DFT results

Within GFN1-xTB (tight binding), In2Ga3As4Sb (R3m) (remark: without LO-TO splitting) is found to have a highest zone-center phonon of 256 cm-1.
Zn6S5Te (Cm) (uniaxial strain ε = +1% along [010]) was studied in PBEsol, where its calculated band gap equals 0.86 eV.
KSr2Nb3O10 (P4/mmm) was studied in HSE06, where its calculated smallest direct gap equals 3.354 eV.
HRhS2 (Pmn21) (ε_biax = +2% in the (010) plane) was studied in vdW-DF-cx, where its energy relative to the unstrained cell equals 6.586 meV/atom and its mean in-plane stress, positive in tension equals 3.404 GPa.
InAl4Sb5 (I-4m2) (-0.8% biaxial strain in the (001) plane) was studied in PBEsol, where its lowest optical phonon at the zone centre (negative if imaginary) equals 38.31 cm⁻¹.
Within PBEsol, YZrTaO6 (P42nm) is found to have a bulk modulus of 200 GPa.
Within r2SCAN, Sr2Fe2OS2Cl2 (I4/mmm) (uniaxial strain ε = +1% along [001]) is found to have a volume of 19.5 Å³/atom.
Within r2SCAN+SOC, Cs2Y2MgZnSe6 (Amm2) (remark: doubtful: it includes the strain energy of another functional's geometry) is found to have a formation energy of -1.76 eV/atom.
Ru4Ni2Al5Ga (I4/mmm) was studied in PBEsol, where its density equals 7.864 g/cm³, its mean distance to the nearest neighbour equals 2.539 Å, its lattice constant a equals 4.204 Å, its lattice constant c equals 17.36 Å, its mean distance from Al to its 14 nearest neighbours equals 2.716 Å and its mean distance from Ga to its 14 nearest neighbours equals 2.747 Å.
tungstenite (WS2) (P63/mmc) was studied in HSE06, where its calculated smallest direct gap equals 2.240 eV. Experimentally, it has a smallest direct gap of 1.97 eV (roughly, as the A exciton's energy, at an unstated temperature, by spectroscopic ellipsometry, on exfoliated multilayer flakes).
Within PET-OMAD-S (machine-learned potential), YCu2Al3 (P6/mmm) is found to have a shear modulus (Hill average) of 66.96 GPa, a Young's modulus (Hill average) of 162.6 GPa, an elastic constant C11 of 172.3 GPa, an elastic constant C12 of 51.19 GPa, an elastic constant C13 of 49.60 GPa and an elastic constant C33 of 212.4 GPa.
Within PET-OMat-S (machine-learned potential), CdHg4Zn3S8 (R3m) is found to have a volume of 24.2 Å³/atom.
Zn3In2O6 (R3m) (+3% biaxial strain in (0001), no Poisson relaxation) was studied in HSE06, where its calculated smallest direct gap equals 2.156 eV, its energy relative to the unstrained cell equals 25.35 meV/atom and its mean in-plane stress, positive in tension equals 9.832 GPa. Measurements on unstrained Zn3In2O6 (lamellar, wurtzite-type ZnO slabs interspersed with InO3 lamella, R-3m) find a band gap of 2.6 eV.
Within evGW0@r2SCAN, zinc-blende CdSe (F-43m) is found to have a calculated band gap of 1.42 eV. Experimentally, CdSe (F-43m) has a band gap of 1.7 eV (zincblende, 300 K).
Within SCAN0, In2Ga2Al2Sb5As (P1) (remark: doubtful: it includes the strain energy of another functional's geometry) is found to have an energy of mixing from InGaAlAs3 and InGaAlSb3 in the Cc structure of 8.769 meV/atom.
Mg3N2 (P63/mmc) (+3% biaxial strain in the (0001) plane) was studied in r2SCAN, where its energy relative to the unstrained cell equals 18.95 meV/atom and its mean in-plane stress, positive in tension equals 7.763 GPa.